Compound, Symmetry, Case, Functional, Remark, Volume [Å³ per atom], expt.
TiAuGa, P-6m2, -, OFR2, -, 16.0, -
Li2HgBr4, Fmm2, -, DFT-r2SCAN, -, 29.3, -
tetragonal GaTlRb₂Cl₆, P4/mmm, -, DFT-r2SCAN, -, 30.5, -
triclinic C₁₀H₁₀O₄S₂, P1̄, P = 4 GPa, HSE06+D3, -, 8.5, "C10H10O4S2 (P-1) at ambient pressure: volume = 10.29 Å³/atom (296 K, diffraction)"
WHf3S4Se4, Cm, Cm order with 33% unlike pairs, DFT-r2SCAN, -, 23.1, -
trigonal Zn₃Hg₃S₂Se₄, P3m1, -, optB88-vdW, -, 26.0, -
monoclinic FeCrSr₄O₆, C2/m, uniaxial strain ε = -0.8% along [001], DFT-PBEsol, doubtful, 14.0, -
NiAgSn6, R-3, -, DFT-PBEsol, -, 23.6, -
NbPd6Cu, Amm2, -, PET-OMAD-S (machine-learned potential), -, 14.4, -
CuCr2SnO6, R3, -, SevenNet-0 (machine-learned potential), -, 11.1, -
tetragonal OsU₂C₂, I4/mmm, -, PET-OMat-S (machine-learned potential), -, 14.9, -
β-Zr, -, -, r²SCAN+SOC, -, 23.0, volume = 23.72 Å³/atom (diffraction)
FeTi2Si2, C2/m, -3% biaxial strain in the (001) plane, DFT-PBEsol, -, 13.2, -
Heusler FeCo2In, Fm-3m, -, HISS, doubtful, 14.5, volume = 11.67 Å³/atom (diffraction)
trigonal Cu₂CaBaAs₂, P3̄m1, -, DFT-PBEsol, -, 21.8, -
triclinic C₈H₆Br₄, P1̄, P = 4 GPa, r²SCAN+D3(BJ), -, 12.0, "C8H6Br4 (P-1) at ambient pressure: volume = 14.70 Å³/atom (100 K, diffraction)"